[r2SCAN] LaB₂C₂ (P4/mbm, tetragonal): volume = 11.6 Å3/atom [lab value: volume 11.55 Å³/atom (diffraction)]
[r2SCAN] Ti₂AlN (P6₃/mmc, hexagonal): r2SCAN product λ⟨ω²⟩ of EPC constant and mean square phonon frequency = 498 meV², α²F-weighted log-average phonon energy from r2SCAN = 36.0 meV
[r2SCAN+rVV10] Cs₂Ga₆Ge₃Te₁₄ (P3̄m1, trigonal): lattice thermal conductivity κa at 300 K from r2SCAN BTE calculations = 0.41 W/(m K), lattice thermal conductivity along the b axis at 300 K (BTE, r2SCAN) = 0.41 W/(m K), lattice thermal conductivity along the c axis at 300 K (BTE, r2SCAN) = 0.62 W/(m K), MFP below which phonons contribute 50% of κ_lat at 300 K (r²SCAN, BTE) = 13.2 nm, average lattice thermal conductivity κL at 300 K without isotope scattering (Boltzmann transport equation, r2SCAN) = 0.49 W/(m K), relative weight of four-phonon processes in the scattering of heat-conducting phonons at 300 K (r2SCAN Boltzmann transport) = 17.9 %
[r2SCAN+U] BaCu(AsO4)F (P212121): calculated Eg^dir = 2.30 eV